DFT results

| Formula | Method | Volume [Å³/atom] | observed |
|---|---|---|---|
| cubic SrF2 | r2SCAN+D3(BJ)-ATM | 16.1 | volume = 15.54 Å³/atom (diffraction) |